Simulation summary

Task: estimate the HSEsol result for AgCd2AlS4 (space group Aem2).
Answer: calculated band gap E_g 1.92 eV

Q: What does hybrid DFT (HSE06) give for barium scandium bismuth oxide (Ba₂ScBiO₆) (space group R3̄)?
A: The calculated band gap E_g is 3.64 eV.

Q: What does optB88-vdW give for LaNiO3 (space group R-3c) (-1.2% uniaxial strain along [1-100])?
A: The calculated band gap E_g is 0.00 eV.
Experiment gives unstrained LaNiO3 (R-3c) a band gap of 0 eV (a metal, no gap).

Q: What does hybrid DFT (HSE06) give for NbTi₂Si₃C₆ (space group P3m1)?
A: The calculated band gap E_g is 0.00 eV.

Q: What does DFT (r2SCAN) give for Mg₂Cd₃Se₄Te (space group Imm2)?
A: The calculated band gap E_g is 1.39 eV.

Task: estimate the OFR2 result for Pt9LiAg2 (space group P-3m1) (+1.6% biaxial strain in the (0001) plane).
Answer: calculated band gap E_g 0.00 eV

Q: What does DFT (LDA) give for SrZrSb (space group I4/mmm)?
A: The calculated band gap E_g is 0.00 eV.

Q: What does vdW-DF-cx give for barium ruthenium germanide (BaRu₂Ge₂) (space group Fddd) (under biaxial strain of +3% in the (010) plane)?
A: The calculated band gap E_g is 0.00 eV.

Q: What does DFT-PBEsol give for the Ca-Pb-Al compound Ca₅Pb₄Al (space group P4/mmm) (at a pressure of 1 GPa)?
A: The calculated band gap E_g is 0.00 eV.

Task: estimate the BEEF-vdW result for magnesium cobalt gold boride (MgCoAu₂B) (space group P4/mmm) (using the MgCoCu₂B cell parameters).
Answer: calculated band gap E_g 0.00 eV

Q: What does vdW-DF2 give for lead magnesium zinc selenide (Pb₂MgZnSe₄) (space group Pmmm) (using the Pb₂CdZnSe₄ cell parameters)?
A: The calculated band gap E_g is 0.00 eV.

Q: What does DFT (r2SCAN) give for the Mo-Ag-Co compound Mo₂Ag₃Co₃ (space group Amm2) (-3% [010] uniaxial strain)?
A: The calculated band gap E_g is 0.00 eV.